Simulation summary

Crystal	Symmetry	Case	Theory	Remark	Result	experimental value
ZrO2	P42/nmc	(001) biaxial strain, ε = +2.4%	optB88-vdW	-	calculated direct gap Eg,dir 3.544 eV	ZrO2 (tetragonal, P42/nmc): smallest direct gap = 5.87 eV (film, nanostructure, 5 nm layers in Al2O3 nanolaminate, Al2O3 absorption subtracted, optical transmission and reflection)
YCs2AsSe	P-6m2	-	SCAN	doubtful: it includes the strain energy of another functional's geometry	formation energy -0.83 eV/atom	-
Hg6PAs	P-6m2	-	PET-OMAD-S (machine-learned potential)	-	formation energy 0.26 eV/atom	-
cristobalite-type BPO4	-	-	r2SCAN+D3(BJ)	-	calculated direct gap Eg,dir 8.611 eV	-
Ca4Mg7Zn	Amm2	+2% biaxial strain in the (001) plane	PBEsol	-	longest Zn bond length in the first coordination shell 3.629 angstrom; out-of-plane strain ε⊥ for the (001) orientation -1.280 %	-
BiAuO2	P3m1	-	PBE	doubtful: it includes the strain energy of another functional's geometry	formation energy -0.31 eV/atom	-
Au2AgLa3O6	C2/m	-	PBEsol	-	formation energy -2.24 eV/atom	-
ordered Si0.5Ge0.125Sn0.375	R3m	(0001) biaxial strain, ε = -0.8%	PBE	-	density of states within about 0.2 eV of the Fermi energy 0.187 states/eV per atom; strain energy 1.062 meV/atom; mean biaxial stress (tension positive) -0.902 GPa	-
NbMo3S5Se3	P3m1	-	GFN1-xTB (tight binding)	doubtful: it relaxed to a cell whose proportions differ from the given one's by over 8%	B0 51 GPa	-
NbCrSe2O10	P4	in the CrNbS2O10 lattice	PBEsol	-	magnetic moment per atom 0.14 Bohr magnetons per atom	-
Cu2GaAlO4	C2/m	-	PBE	doubtful	orientationally averaged effective hole mass (harmonic average) 1.676 m_0; νH 0.313; speed of sound (longitudinal, polycrystalline) 6.707 km s⁻¹	-
Al2CdSc4Mg	R-3m	-	LDA	-	density of states within about 0.2 eV of the Fermi energy 0.721 states/eV per atom; G_Hill 46.02 GPa; VRH-averaged elastic modulus E 115.6 GPa; stiffness matrix element C11 166.3 GPa; stiffness matrix element C12 45.57 GPa; stiffness matrix element C13 25.04 GPa	-
L10 PdFe	P4/mmm	at 10 GPa	MEAM (force field)	without LO-TO splitting	highest phonon wavenumber at q = 0 (without LO–TO splitting) 193 cm-1	-
CsPbCl2Br	P4/mmm	-	rSCAN	-	orientationally averaged effective hole mass (harmonic average) 0.197 m_0	-
AlGaO3	P21	+0.75% strain applied along the [100] axis	GLLB-SC	doubtful	orientationally averaged effective hole mass (harmonic average) 4.893 m_0	-
Al3ScC3	P63/mmc	-	BLYP	-	V/N 12.2 Å³ per atom	volume = 11.68 Å³/atom (diffraction)
AlGaYN3	P3m1	-	r2SCAN	-	effective mass of electrons 0.21 m_0	-
PtSnS2Se2	-	2D slab	LDA (VWN)	-	calculated direct gap Eg,dir 1.312 eV	-
TiO2	P3221	under biaxial strain of +2.4% in the (11-20) plane, other dimensions fixed	PBEsol	-	static relative permittivity 9.2	unstrained TiO2 (tetragonal): static permittivity = 100 (at 1 MHz)
Sn3Ge4C	P3m1	(10-10) biaxial strain, ε = -2.25%	GFN1-xTB (tight binding)	-	V/N 23.0 Å³ per atom	-
ZnCuSc	Cmcm	-	PBEsol	-	min. optical phonon freq. at Γ (imag. as negative) 86.37 cm-1	-
AlGaF6	R-3	+1.5% biaxial strain in the (0001) plane	PBE	-	out-of-plane strain ε⊥ for the (0001) orientation -0.610 %	-
MnCdS2	Cm	-	PBE	doubtful: it includes the strain energy of another functional's geometry	formation energy -0.57 eV/atom	-
Al2NiRu	P4mm	+1.5% strain applied along the [001] axis	RPBE	-	density of states within about 0.4 eV of the Fermi energy 0.491 states/eV per atom; strain energy 2.176 meV/atom; uniaxial stress (+ tensile, − compressive) 3.223 GPa	-